Simulation summary

Q: What does GW (G0W0@PBEsol) give for rock salt magnesium monosulfide (Fm-3m) (biaxial ε∥ = -1%, (001) plane)?
A: The theoretical electronic band gap is 4.18 eV.

Q: What does GFN1-xTB (tight binding) give for karrooite (magnesium dititanate) (Cmcm) (biaxial ε∥ = +2%, (001) plane)?
A: The theoretical electronic band gap is 1.73 eV.
Experimentally, unstrained MgTi2O5 (Cmcm) has a band gap of 3.6 eV (298 K).

Task: estimate the DFT (r2SCAN) result for PbSnTi2O6 (P4/mmm).
Answer: theoretical electronic band gap 1.31 eV

Task: estimate the PBE0 result for ScInN2 (P3m1) (+2% strain along [1-100], no Poisson relaxation).
Answer: theoretical electronic band gap 3.05 eV

Q: What does hybrid DFT (HSE06) give for In3Sc2YN6 (P3m1) (biaxial ε∥ = +2%, (0001) plane)?
A: The theoretical electronic band gap is 2.35 eV.

Task: estimate the DFT (LDA) result for MoSSe (P-6m2).
Answer: theoretical electronic band gap 0.65 eV
Experimentally, MoSSe (P3m1) has an optical gap of 1.78 eV (film, 1 layer, 0 K, photoluminescence of the neutral exciton).

Q: What does HSE06@PBE give for AlGa3N4 (P3m1) (at 20 GPa)?
A: The theoretical electronic band gap is 4.38 eV.
Experimentally, AlGa3N4 (alloy, P63mc) has a band gap of 3.95 eV (film, 106 nm, 300 K, spectroscopic ellipsometry).

Q: What does DFT (LDA) give for SnHfO4 (Cmmm) (biaxial ε∥ = +1.6%, (100) plane)?
A: The theoretical electronic band gap is 2.33 eV.

Task: estimate the HSE06@PBE result for Si2GeO6 (C222) (+2% biaxial strain in the (001) plane).
Answer: theoretical electronic band gap 6.57 eV

Q: What does PBE+D3(BJ) give for WMoSe2Te2 (Imm2) (+3% uniaxial strain along [001])?
A: The theoretical electronic band gap is 0.57 eV.

Task: estimate the AM05 result for yttrium monoaluminate (I4/mcm).
Answer: theoretical electronic band gap 3.65 eV

Q: What does rSCAN give for KNaTa2O6 (P4/mmm) (-2.4% biaxial strain in the (110) plane)?
A: The theoretical electronic band gap is 2.59 eV.

Q: What does DFT (LDA) give for Cd4CsAs3 (R-3m)?
A: The theoretical electronic band gap is 0.00 eV.

Q: What does GW (G0W0@PBE) give for Mo2S3Se (Pmm2)?
A: The theoretical electronic band gap is 1.10 eV.
As measured, Mo2S3Se (alloy, P63/mmc) has an optical gap of 1.79 eV (1 layer, photoluminescence).

Q: What does r2SCANh give for rutile (titanium(IV) oxide)?
A: The theoretical electronic band gap is 3.09 eV.
In the lab, it shows a band gap of 3.05 eV (rutile, crystalline).

Task: estimate the DFT (LDA) result for Ga6Se7 (P21/m) (at 2 GPa).
Answer: theoretical electronic band gap 0.00 eV

Q: What does DFT (r2SCAN) give for calcite calcium carbonate (biaxial ε∥ = +0.8%, (0001) plane)?
A: The theoretical electronic band gap is 5.73 eV.

Q: What does hybrid DFT (HSE06) give for ScGaAl2N4 (Cm) (-4.5% uniaxial strain along [010])?
A: The theoretical electronic band gap is 4.16 eV.

Q: What does DFT-PBEsol give for AlGaIn2O6 (P-6m2)?
A: The theoretical electronic band gap is 1.79 eV.

Q: What does HSE06@PBE give for WHfO5 (Pmn21)?
A: The theoretical electronic band gap is 2.59 eV.

Q: What does DFT (r2SCAN) give for Cd3SnS2Te2 (P4/mmm) (at 1 GPa)?
A: The theoretical electronic band gap is 0.00 eV.

Task: estimate the WC result for Ca2ZrSnO6 (Pmm2).
Answer: theoretical electronic band gap 2.18 eV

Q: What does HSE06@PBE give for lithium gallium disulfide (Pca21)?
A: The theoretical electronic band gap is 3.28 eV.
When LiGaS2 (Pna21) is measured, the band gap is 4.15 eV.

Task: estimate the hybrid DFT (HSE06) result for TiZr3O8 (I-42m).
Answer: theoretical electronic band gap 5.02 eV